{"formula": "Hf4NiPd7Al4", "sg": "P-43m", "xc": "r²SCAN+rVV10", "atomic volume [Å^3/atom]": 16}
{"formula": "HfMgN2", "sg": "I4_1/amd, #141", "xc": "DFT-PBEsol", "atomic volume [Å^3/atom]": 11}
{"formula": "Zr6C2N", "sg": "P-31m", "xc": "SevenNet-0 (machine-learned potential)", "atomic volume [Å^3/atom]": 17}
{"formula": "half-Heusler GeNiTi", "xc": "SCAN", "atomic volume [Å^3/atom]": 15}
{"formula": "ordered Hf1.5Zr1.5N", "sg": "R32, #155", "case": "at 6 GPa", "xc": "DFT-r2SCAN", "atomic volume [Å^3/atom]": 17}
{"formula": "Se2TeZn3", "sg": "P31m, #157", "xc": "N12", "atomic volume [Å^3/atom]": 24}
{"formula": "FeSc2V3", "sg": "P6_3/mmc, #194", "xc": "DFT-PBEsol", "atomic volume [Å^3/atom]": 15}
{"formula": "As4Ba3Cu2Mg2", "sg": "P-3m1, #164", "xc": "PBE0", "atomic volume [Å^3/atom]": 26}
{"formula": "PoZr", "sg": "P6_3/mmc, #194", "case": "+1% axial strain in the [1-100] direction", "experimental value": "unstrained PoZr (P63/mmc): volume = 24.30 Å³/atom (diffraction)", "xc": "r²SCAN+SOC", "atomic volume [Å^3/atom]": 26}
{"formula": "P5Y", "sg": "P2_1/m, #11", "xc": "DFT-r2SCAN", "atomic volume [Å^3/atom]": 20}
{"formula": "AgAuBa2In", "sg": "Imm2, #44", "case": "+1.2% axial strain in the [010] direction", "xc": "vdW-DF2", "remark": "doubtful: it relaxed to a cell whose proportions differ from the given one's by over 8%", "atomic volume [Å^3/atom]": 36}
{"formula": "NbTa4Mo", "sg": "C2/m", "xc": "MACE-MPA-0 (machine-learned potential)", "atomic volume [Å^3/atom]": 18}
{"formula": "BC2Sc2", "sg": "I4/mmm, #139", "xc": "DFT (LDA)", "atomic volume [Å^3/atom]": 11}
{"formula": "ordered Mg0.5Cd0.5Se", "sg": "Amm2, #38", "case": "under biaxial strain of +0.5% in the (100) plane", "xc": "PET-OMat-S (machine-learned potential)", "atomic volume [Å^3/atom]": 30}
{"formula": "MgMn7S4Se4", "sg": "P3m1, #156", "xc": "PET-OMat-S (machine-learned potential)", "remark": "not the ground state", "atomic volume [Å^3/atom]": 24}
{"formula": "Ni2RuW5", "sg": "P-4m2, #115", "xc": "DFT-PBEsol", "atomic volume [Å^3/atom]": 14}
{"formula": "Cl6MnTi", "sg": "R-3, #148", "xc": "DFT-r2SCAN", "atomic volume [Å^3/atom]": 23}
{"formula": "Hf3RuRh2", "sg": "P4/mmm", "xc": "PET-OMat-S (machine-learned potential)", "atomic volume [Å^3/atom]": 17}
{"formula": "FeGa3", "sg": "P4_2/mnm, #136", "case": "-0.75% axial strain in the [100] direction", "experimental value": "unstrained FeGa3 (P42/mnm): volume = 16.12 Å³/atom (diffraction)", "xc": "DFT-PBEsol", "atomic volume [Å^3/atom]": 16}
{"formula": "Ga4MnNi5", "sg": "P4/mmm, #123", "xc": "DFT-PBEsol", "atomic volume [Å^3/atom]": 12}
{"formula": "AsIn4N2Sb", "sg": "P-4m2, #115", "case": "+1% axial strain in the [100] direction", "xc": "DFT-r2SCAN", "atomic volume [Å^3/atom]": 23}
{"formula": "ordered Mo2Si0.5Ge0.5", "sg": "Pmc2_1, #26", "xc": "BEEF-vdW", "atomic volume [Å^3/atom]": 15}
{"formula": "Ag3Ba2NiSi2", "sg": "P3m1, #156", "xc": "MACE-MPA-0 (machine-learned potential)", "atomic volume [Å^3/atom]": 25}
{"formula": "Au2CuSn", "sg": "R3m, #160", "xc": "SevenNet-0 (machine-learned potential)", "atomic volume [Å^3/atom]": 20}